First-principles data

When rhombohedral SnPbAs$_2$ (space group R3m, rhombohedral) is calculated with LDA (remark: doubtful: the gap is so narrow that the bands may be crossed or inverted), the calculated E$_g$ (direct) is 0.459 eV.

We ran PBEsol on Mg7ZnSe6Te2 (space group Amm2) and found that its calculated E$_g$ (direct) is 1.667 eV.

When tetragonal GeSi$_5$ (space group I$\bar{4}$m2, tetragonal) is calculated with r2SCANh, the calculated E$_g$ (direct) is 1.245 eV.

When rhombohedral perovskite lanthanum gallate is calculated with rev-vdW-DF2, the calculated E$_g$ (direct) is 3.753 eV. When LaGaO3 (Pnma) is measured, the band gap is 4.4 eV.

When monoclinic Bi$_4$O$_3$Te$_3$ (space group C2, monoclinic) is calculated with PBE+D3(BJ) (remark: doubtful: the gap is so narrow that the bands may be crossed or inverted), the calculated E$_g$ (direct) is 0.392 eV.

We ran HSE06 on GeHfO3 (space group Pm-3m) (on the lattice of GeTiO3) and found that its calculated E$_g$ (direct) is 2.859 eV.

We ran PBEsol on rhombohedral Sn$_3$HfS$_8$ (space group R$\bar{3}$m, rhombohedral) (+1% biaxial strain in the (0001) plane) and found that its calculated E$_g$ (direct) is 0.701 eV.

We ran r2SCAN+D3(BJ) on monoclinic MoWS$_2$Se$_2$ (space group Pm, monoclinic) and found that its calculated E$_g$ (direct) is 1.256 eV. In the lab, MoWS2Se2 (alloy, P63/mmc) shows an optical gap of 1.74 eV (nanostructure, UV-Vis absorbance).